1. orthorhombic titanium vanadium carbide (TiV2C) (Cmcm): HISS+SOC calculated band gap E_g 0.00 eV
2. beta-yttrium disilicate: r2SCAN+D3(BJ)-ATM cell volume per atom 13.0 Å³ per atom; vs expt.: volume = 12.91 Å³/atom (100 K, diffraction)
3. Al2NP (Pmc21), -3% biaxial strain in the (010) plane: PET-OMat-S (machine-learned potential) strain energy 18.59 meV/atom, mean in-plane stress σ_∥ (positive = tensile) -6.837 GPa
4. tetragonal C1 Si7 (I-42m), at 2.5 GPa: GGA-PBEsol calculated smallest valence-to-conduction band gap at the same k-point 0.220 eV
5. Pt2CoAl3 (P4/mmm): GGA-PBEsol lowest q = 0 optical phonon frequency ν_opt (minus sign if imaginary) 52.41 cm⁻¹
6. trigonal strontium disilicide (SrSi2) (P-3m1): WC density of states within about 0.2 eV of the Fermi energy 0.208 states/eV per atom, ⟨v_F⟩ 6.266 10⁵ m/s
7. cubic intermetallic Cu3Ni (Pm-3m): rMS-RPBEl cell volume per atom 11.2 Å³ per atom
8. Ti2Cu3Ag (P-6m2): r²SCAN density of states within about 0.4 eV of the Fermi energy 0.669 states/eV per atom, maximum phonon frequency at Γ (simulation cell) 250.0 cm⁻¹, enthalpy of mixing ΔH_mix from the P6/mmm end members TiCu2 and TiAg2 38.88 meV/atom
9. rhombohedral Cd3 S3 Se1 Zn1 (R3m): HSE calculated band gap E_g 2.14 eV
10. tetragonal intermetallic Y3Fe2Hg (P4/mmm): GGA-PBEsol (remark: not the ground state) total magnetic moment per atom 0.42 μ_B/atom
11. D0a NbNi3, (010) biaxial strain, ε = -0.8%: LDA (VWN) calculated band gap E_g 0.00 eV
12. orthorhombic ordered Zr0.75Hf0.25N (Pmm2): GGA-PBEsol (remark: without LO-TO splitting) highest phonon wavenumber at q = 0 (without LO–TO splitting) 648 cm⁻¹
13. Y2GaAlC (P4/mmm): vdW-DF2 density of states within about 0.2 eV of the Fermi energy 0.272 states/eV per atom
14. monoclinic Au1 C8 Cu1 N6 (Cm): rVV10 (remark: doubtful: it relaxed to a cell whose proportions differ from the given one's by over 8%) cell volume per atom 14.7 Å³ per atom
15. Be2Zn3CdSe2Te4 (C2), +1% uniaxial strain along [100]: PBEsol0 calculated smallest valence-to-conduction band gap at the same k-point 2.655 eV
16. trigonal S1 Se5 W2 Zr1 (P3m1): rVV10 E_f -0.60 eV atom⁻¹